[mBEEF] monoclinic Pt10CoNi [P2/m] (remark: not the ground state): net moment = 0.4 μB/atom
[r²SCAN] α-Zn3P2, external pressure of 10 GPa: volume = 16 Å³/atom; vs expt.: Zn3P2 (P42/nmc) at ambient pressure: volume = 18.59 Å³/atom (diffraction)